Simulation summary

* C$_8$H$_6$N$_2$O$_2$S$_4$ (P-1, triclinic), at 3 GPa: HSE06+D3 calculated minimum direct band gap 1.638 eV, direction-averaged hole mass m$_h$ (harmonic mean) 0.566 m_e
* hafnium oxide (Pbcn, orthorhombic), +1.5% uniaxial strain along [001]: GW (G₀W₀@r2SCAN) calculated minimum direct band gap 6.786 eV [lab value: unstrained HfO2 (monoclinic, P21/c): smallest direct gap = 5.61 eV (powder, 300 K, diffuse reflectance)]
* cubic indium nitride, +4.5% shear strain between [110] and [001]: HSEsol calculated minimum direct band gap 0.441 eV, strain energy 9.668 meV atom⁻¹, shear stress 4.401 GPa [lab value: unstrained InN (zincblende, F-43m): band gap = 0.61 eV (direct)]
* WTi$_2$S$_2$Se$_4$ (P3m1, trigonal), on the lattice of WMo2S2Se4: HSE06+D3(BJ) calculated minimum direct band gap 0.808 eV
* K3Na2AuO2Te (P-4m2), -2% biaxial strain in the (001) plane: r2SCAN calculated minimum direct band gap 1.902 eV
* Al$_3$Ga$_3$P$_2$As$_4$ (P3m1, trigonal): TPSSh calculated minimum direct band gap 1.758 eV
* Pb5SnSe6 (P-3m1), +3% uniaxial strain along [0001], other dimensions held: optB86b-vdW (remark: doubtful: the gap is so narrow that the bands may be crossed or inverted) calculated minimum direct band gap 0.257 eV
* YCu$_2$BiO$_2$Se$_2$ (Cmm2, orthorhombic), at 5 GPa: GW (G₀W₀@r2SCAN) calculated minimum direct band gap 2.085 eV
* C$_{10}$H$_{10}$Fe (P2$_1$/c, monoclinic), at 1 GPa: HSE06+D3(BJ) calculated minimum direct band gap 4.912 eV
* TlNO2 (P3121), +2.4% biaxial strain in the (0001) plane: HSE06 calculated minimum direct band gap 3.390 eV, strain energy 1.039 meV atom⁻¹, average of the two in-plane principal stresses (tension taken as positive) 0.634 GPa
* C30H10F6N2O4S2 (P21/c), at 2 GPa: HSE06+D3(BJ) calculated minimum direct band gap 1.399 eV
* carbon ditelluride (P4$_2$/mnm, tetragonal): HLE16 calculated minimum direct band gap 1.534 eV
* C$_{14}$H$_{12}$Br$_4$ (P-1, triclinic), at 1.5 GPa: PBEsol0 calculated minimum direct band gap 4.186 eV
* Ga$_6$AlP$_6$Sb (R3m, rhombohedral): HSE06 calculated minimum direct band gap 0.663 eV
* CsK$_2$Ag$_3$C$_6$ (C2/m, monoclinic): evGW0@r2SCAN calculated minimum direct band gap 4.787 eV
* C$_7$H$_3$F$_2$As (P2$_1$/m, monoclinic), at 4 GPa: HSE06+D3 calculated minimum direct band gap 2.978 eV
* C$_6$H$_3$I$_3$ (P2$_1$2$_1$2$_1$, orthorhombic), at 6 GPa: r2SCAN+D3(BJ) calculated minimum direct band gap 2.686 eV
* ZnNbVO6 (Cm), +2% uniaxial strain along [100], other dimensions held: M08-HX calculated minimum direct band gap 7.473 eV
* Pb$_4$CdTe$_5$ (I4/mmm, tetragonal), +1% biaxial strain in the (001) plane: HSE06 calculated minimum direct band gap 1.345 eV, strain energy 2.067 meV atom⁻¹, average of the two in-plane principal stresses (tension taken as positive) 1.012 GPa
* Pb$_3$SnHgS$_5$ (R3m, rhombohedral): GW (G₀W₀@r2SCAN) calculated minimum direct band gap 0.749 eV
* Fe$_3$AlInSi$_3$ (P-1, triclinic), -2% biaxial strain in the (001) plane: PBEsol0 (remark: doubtful) calculated minimum direct band gap 1.436 eV
* In$_5$AlAs$_4$Sb$_2$ (Pmm2, orthorhombic): r2SCAN (remark: doubtful: the gap is so narrow that the bands may be crossed or inverted) calculated minimum direct band gap 0.136 eV
* chromium disilicide (Fddd, orthorhombic), +3.38% shear strain between [010] and [100]: mBJ calculated minimum direct band gap 0.519 eV [lab value: unstrained CrSi2 (P6222): smallest direct gap = 0.67 eV (optical absorption)]
* rocksalt magnesium telluride, -0.5% uniaxial strain along [001]: M11 calculated minimum direct band gap 7.818 eV, median optical transition energy 10.38 eV [lab value: unstrained MgTe (F-43m): band gap = 3.6 eV]
* RbKP$_6$ (I422, tetragonal): LDA calculated minimum direct band gap 0.888 eV
* Bi2Sb2STe5 (R3m), +2% uniaxial strain along [11-20]: rev-vdW-DF2 calculated minimum direct band gap 0.226 eV
* Rb$_3$CoH$_6$ (Fm-3m, cubic), +2.4% biaxial strain in the (111) plane: MS2 calculated minimum direct band gap 2.993 eV
* carbon diselenide (R-3c, rhombohedral), at 1 GPa: HSE06+D3 calculated minimum direct band gap 2.976 eV
* CaPbTeO$_6$ (P312, trigonal): r2SCAN calculated minimum direct band gap 2.475 eV
* enargite-type copper selenophosphate, +2% uniaxial strain along [100]: GW (G₀W₀@r2SCAN) (remark: doubtful: the result may owe much to the strain of another method's geometry) calculated minimum direct band gap 0.601 eV [lab value: unstrained Cu3PSe4 (Pmn21): band gap = 1.35 eV (optical band gap)]
* ZnSb$_4$Te$_7$ (P-3m1, trigonal): HSE06 calculated minimum direct band gap 0.450 eV
* 3R-YCuO$_2$, +1.2% biaxial strain in the (10-10) plane: HSE06 calculated minimum direct band gap 4.093 eV, strain energy 3.249 meV atom⁻¹, average of the two in-plane principal stresses (tension taken as positive) 3.056 GPa